Computed values

Calculations on Hf₂Pd in No. 139 with DFT-PBEsol (remark: doubtful: the cell isn't fully relaxed) yield a volume of 18.9 Å³ per atom. Experiment gives it a volume of 19.48 Å³/atom (diffraction).
With DFT-PBEsol, we obtain for TaTiCSi in R3m (remark: doubtful: it includes the strain energy of another functional's geometry) a formation energy of -0.64 eV per atom.
With DFT-PBE, we obtain for CaPbRu2O6 in I-42m a density of states within about 0.2 eV of the Fermi level of 0.569 states/eV per atom, a spin polarisation near the Fermi level of -39.02 % and a largest spin moment on one atom of 1.186 μB.
With DFT-PBE, we obtain for Nd2Cr12AsP6 in Pm a volume of 14.1 Å³ per atom.
With r²SCAN+D3(BJ)-ATM, we obtain for ordered In₁.₅Al₀.₅O₃ in No. 8 (on the lattice of Ga3AlO6) a theoretical band gap of 1.53 eV.
Calculations on MgGdGe₂ in No. 141 with PBE+U yield a volume of 21.8 Å³ per atom.
Calculations on AgSbCl₄ in No. 12 (+1% biaxial strain in the (100) plane) with vdW-DF-cx yield a theoretical band gap of 1.46 eV.
Calculations on AuCrS₂ in No. 166 with DFT (r2SCAN) yield a net magnetic moment of 0.00 μB per atom.
With SevenNet-l3i5 (machine-learned potential), we obtain for C54 TiSi₂ in No. 70 (+1.5% biaxial strain in the (001) plane) an energy relative to the unstrained cell of 5.325 meV/atom and a mean in-plane stress, positive in tension of 3.917 GPa.
Calculations on MgMoO4 in I41/amd with DFT-PBEsol yield a density of 4.095 g/cm³, a mean distance to the nearest neighbour of 1.813 Å, a lattice constant a of 6.731 Å, a lattice constant c of 6.598 Å and a mean distance from the Mo site to its 4 nearest neighbours of 1.768 Å.
With DFT-PBE, we obtain for Ca₃Ni₃In in No. 62 a lattice constant a of 16.27 Å, a lattice constant b of 4.080 Å and a lattice constant c of 8.991 Å.
With DFT-PBE, we obtain for LiInSnO4 in Pmc21 (remark: doubtful) a hole mass (harmonic mean over directions) of 3.027 m_e.
Calculations on Ti₄ZnSnN₂ in No. 187 (-1% biaxial strain in the (0001) plane) with DFT (LDA) yield a strain normal to the (0001) plane of 0.846 %.
With SevenNet-l3i5 (machine-learned potential), we obtain for Hf₃P₂S₃ in No. 189 (+1.2% uniaxial strain along [11-20]) a volume of 19.4 Å³ per atom.
Calculations on rock-salt ZrC in No. 225 with DFT-PBE yield a volume of 13.1 Å³ per atom. In experiments on it, the volume is 12.98 Å³/atom (298 K, diffraction).
With HSE06@PBE, we obtain for low quartz (SiO₂) a theoretical band gap of 7.54 eV. In experiments on it, the band gap is 9.0 eV (quartz, approximate).
Calculations on ordered Sr₀.₅Ca₀.₅HfO₃ in No. 38 with SevenNet-0 (machine-learned potential) yield a shear modulus (Hill average) of 65.08 GPa, a Young's modulus (Hill average) of 166.7 GPa, a Poisson's ratio (Hill average) of 0.281, a longitudinal speed of sound in a polycrystal of 5.416 km/s, a transverse speed of sound in a polycrystal of 2.989 km/s and an elastic Debye temperature of 419.2 K.
With DFT-PBEsol, we obtain for Na₄HgSb₂ in No. 166 a hole mass (harmonic mean over directions) of 0.499 m_e.
With MEAM (force field), we obtain for Co₅Cu in No. 189 (+1.2% uniaxial strain along [1-100]) a volume of 11.3 Å³ per atom.
Calculations on 3C-GaP (on the lattice of AlP) with DFT-PBE yield a hole mass (harmonic mean over directions) of 0.199 m_e. Experimentally, unstrained GaP (F-43m) has a hole mass of 0.5 m_e (mean value).
With DFT-PBE, we obtain for NiCuAl2 in P4/mmm (+1% uniaxial strain along [001]) a density of states within about 0.2 eV of the Fermi level of 0.228 states/eV per atom, a mean Fermi velocity of 9.162 10⁵ m/s and an energy relative to the unstrained cell of 0.061 meV/atom.
Calculations on Fe2C in Pnnm with BLYP yield a density of states within about 0.2 eV of the Fermi level of 0.823 states/eV per atom, a spin polarisation near the Fermi level of -52.65 % and a largest spin moment on one atom of 1.554 μB.
With DFT-PBEsol, we obtain for Hf₃Zr₄C₂N₅ in No. 107 (+1.6% biaxial strain in the (001) plane) a theoretical band gap of 0.00 eV.
Calculations on cubic SrHfO3 in Pm-3m with GW (G₀W₀@PBE) yield a theoretical smallest direct gap of 5.939 eV. In the lab, SrHfO3 (Pnma) shows a band gap of 6.1 eV (film, spectroscopic ellipsometry).